Simulation summary

When Pb1 Si5 Sn2 (space group #111) is calculated with GGA-PBEsol, the theoretical energy band gap is 0.00 eV.
When Mg1 Se3 Te2 Zn4 (space group #8) is calculated with HSE, the theoretical energy band gap is 2.17 eV.
Experiment gives unstrained Ba1 Bi1 F1 Mg1 (LaOAgS-type (1111) tetragonal, P4/nmm) a band gap of 0.9 eV (powder, diffuse reflectance). We ran HSE on Ba1 Bi1 F1 Mg1 (space group #129) ((001) biaxial strain, ε = -2%) and found that its theoretical energy band gap is 1.54 eV.
When P1 Pd2 (space group #225) is calculated with LDA (VWN), the theoretical energy band gap is 0.00 eV.
We ran LAK on HfSb2 (hafnium diantimonide) (space group #140) and found that its theoretical energy band gap is 0.00 eV.
We ran r²SCAN on Ge3 Si4 Sn1 (space group #8) and found that its theoretical energy band gap is 0.00 eV.
We ran HSE on CuNiSb (space group P4/nmm) and found that its theoretical energy band gap is 0.00 eV.
We ran DFT-LDA on Nb1 O6 Sc1 Sr2 (space group #148) and found that its theoretical energy band gap is 3.05 eV.
We ran DFT-LDA on Al2PSb (space group R3m) and found that its theoretical energy band gap is 0.36 eV.
When Sc3CuIn2Al3 (space group P-62m) is calculated with HSE12, the theoretical energy band gap is 0.00 eV.
When N4 Ti2 V1 Zr1 (space group #160) is calculated with HSE, the theoretical energy band gap is 0.00 eV.
When Au1 Na1 Pb1 Te2 (space group #13) is calculated with HSE, the theoretical energy band gap is 1.54 eV.
When Hg1 Mn1 S2 (space group #156) (lattice fixed to that of CdHgS2) is calculated with PBEsol+DMFT, the theoretical energy band gap is 1.05 eV.
We ran HSE12s on P2 Ta1 V3 (space group #107) and found that its theoretical energy band gap is 0.00 eV.
When Mg3 Si2 Sr3 Zn1 (space group #189) (lattice fixed to that of Sr3ZnAl3Si2) is calculated with TM, the theoretical energy band gap is 0.00 eV.
When Ba3 Mo1 O6 (space group #12) ((001) biaxial strain, ε = +1.5%) is calculated with HSE, the theoretical energy band gap is 3.39 eV.